DFT results

Experimentally, Mg3Bi2 (P-3m1) has a density of 5.945 g/cm³ (298 K). With HSEsol, we obtain for α-Mg3Bi2 (space group P-3m1) a computed minimum direct band gap of 0.37 eV, a density of 5.99 g/cm^3 and an energy above the convex hull of competing phases of -89 meV/atom.
Calculations on Hf2Mn4Si3 (space group No. 38) with DFT (r2SCAN) yield a formation enthalpy of -0.53 eV per atom.
Experimentally, Al2Se3 (phase not stated) has a formation enthalpy of -542.7 kJ/mol, or -1.125 eV/atom (298 K). Calculations on dialuminum triselenide (space group No. 62) with r2SCAN+rVV10 yield a formation enthalpy of -0.97 eV per atom.
Experiment gives BP (F-43m) a formation enthalpy of -115 kJ/mol (give or take 0.024, from β-rhombohedral boron and white phosphorus, at 298 K, by fluorine combustion calorimetry) and a cohesive energy of 5.14 eV per atom (with the zero-point energy taken out). Calculations on cubic boron monophosphide with the RPA on formation and cohesion (on PBEsol's orbitals) yield a formation energy in the random phase approximation of -0.51 eV per atom and a RPA atomization energy per atom of 4.94 eV per atom.
With DFT (r2SCAN), we obtain for Ti3CuP2 (space group No. 26) (remark: the magnetic order is undecided) a max. atomic moment of 0.24 μ_B, a spontaneous magnetization of 0.00 T, a magnitude of the spin polarisation P at the Fermi energy of 0.0 % and an energy by which FM order is favored over the best competing order of -2 meV per magnetic atom.
With r2SCAN+U, we obtain for CaCo3O5 (space group No. 63) a max. atomic moment of 2.90 μ_B, a spontaneous magnetization of 0.00 T and an energy by which FM order is favored over the best competing order of -110 meV per magnetic atom.
With r2SCAN+rVV10, we obtain for ordered BeSe0.5S0.5 (space group No. 122) a density of 3.43 g/cm^3, an energy above the convex hull of competing phases of 10 meV/atom and an atomization energy per atom of 4.47 eV per atom.
As measured, K3NaFeCl6 (rinneite, R-3c) has a density of 2.347 g/cm³. Calculations on K3NaFeCl6 (space group C2/m) with r2SCAN+U+rVV10 yield a density of 1.60 g/cm^3 and an energy above the convex hull of competing phases of 120 meV/atom.
Calculations on Sr3P4 (space group No. 43) with hybrid DFT (HSE06) yield a computed VBM–CBM gap of 1.51 eV.
With r2SCAN+U, we obtain for Zn4Cr3O13 (space group No. 215) a formation enthalpy of -1.61 eV per atom.
With LAK, we obtain for Li6AlP3 (space group I-4m2) a formation enthalpy of -0.75 eV per atom.
With DFT (r2SCAN), we obtain for olivine Fe2SiSe4 a formation enthalpy of -0.39 eV per atom.
With optB86b-vdW, we obtain for copper antimony diselenide (space group No. 36) a density of 5.82 g/cm^3 and an energy above the convex hull of competing phases of 32 meV/atom.
With DFT (r2SCAN), we obtain for MnNi2Be (space group No. 225) a magnetization M of 1.23 μB/atom.
With DFT (r2SCAN), we obtain for NaEuAu5Si3 (space group No. 99) a mean atomic volume of 19.8 Å³ per atom.
Calculations on sulfur(IV) chloride (space group No. 160) with r2SCAN+D4 yield a density of 2.11 g/cm^3 and an energy above the convex hull of competing phases of 45 meV/atom.